crystal & symmetry & case & method & result & lab value \\
\hline
Mg4SSeTe2 & C2/m & - & SevenNet-0 (machine-learned potential) & Hill shear modulus 25.25 GPa; VRH Young's modulus 65.84 GPa; Hill-averaged Poisson ratio 0.304; polycrystalline longitudinal sound velocity 4.634 km/s; shear sound speed (polycrystalline) 2.461 km/s; θD from elastic constants 287.6 K & - \\
Mn₂TiS₄ & Cm & +1.6% biaxial strain in the (001) plane & r2SCAN meta-GGA & maximum distance from S to its first-shell neighbors 2.682 Å; strain component in the direction normal to (001) -1.144 % & - \\
Sr₃RuO₆ & C2/m & -1.5% uniaxial strain along [100], other dimensions held & PBEsol+DMFT & largest local d moment surviving at long times in the paramagnet 1.489 Bohr magnetons; largest equal-time local magnetic moment of any d shell 2.126 Bohr magnetons; quasiparticle mass enhancement 2.428 & - \\
CdGa₂SiAs₄ & I4̄2m & - & DFT (PBEsol) & compression modulus 69 GPa & - \\
rutile NbO₂ & - & - & r2SCAN meta-GGA & cell volume per atom 11.8 Å^3/atom & NbO2 (I41/a): volume = 11.71 Å³/atom (diffraction) \\
Ga₃AlNP₃ & Pmm2 & - & PET-OMat-S (machine-learned potential) & Hill shear modulus 56.99 GPa; VRH Young's modulus 141.3 GPa; Hill-averaged Poisson ratio 0.240; HV (empirical estimate) 8.605 GPa; polycrystalline longitudinal sound velocity 6.485 km/s; shear sound speed (polycrystalline) 3.794 km/s & - \\
Ti₄CoCu₃ & Pmm2 & - & r2SCAN meta-GGA & cell volume per atom 13.9 Å^3/atom & - \\
Fe₃Ir & P6₃/mmc & - & PBEsol+DMFT & largest local d moment surviving at long times in the paramagnet 0.454 Bohr magnetons; largest equal-time local magnetic moment of any d shell 1.908 Bohr magnetons; quasiparticle mass enhancement 1.571 & - \\
C₁₀H₁₆N₂O₃Te₄ & C2/c & - & SCAN+rVV10 & cell volume per atom 12.6 Å^3/atom & - \\
ZrAu₄ & I4/m & +2% biaxial strain in the (001) plane, other dimensions held & r2SCAN meta-GGA & density of states within about 0.2 eV of the Fermi energy 0.353 states/eV per atom; strain energy 13.59 meV/atom; average in-plane stress (tensile positive) 5.690 GPa & - \\
Rh₂Ga₂Sn & P3̄m1 & - & r2SCAN+SOC & density of states within about 0.2 eV of the Fermi energy 0.474 states/eV per atom & - \\
Ni₄Pd₃In₃ & P2/m & - & DFT (PBEsol) & compression modulus 139 GPa & - \\